Simulation summary

At the DFT (PBEsol) level, trigonal Rb2PdC2 in P-3m1 shows a V/N of 26 Å³/atom. Measurements on it find a volume of 26.30 Å³/atom (diffraction).
At the DFT (PBE) level, the (110) surface plane of zinc-blende indium(III) phosphide in F-43m (film 10.5 angstroms in thickness) shows a conduction band minimum below the vacuum level of 4.1 eV. Experimentally, it has an electron affinity of 4.4 eV ((110) face, derived from the photoelectric threshold).
According to DFT (PBEsol), monoclinic ScIn3Ga2N6 in Cm has an electron band mass of 0.13 m_e.
According to DFT (PBE), a silver-for-titanium substitution (Ag(Ti)) in monoclinic TiSi2O6 in C2 (1 of 4 replaced) has a substitutional energy of 12.9 eV.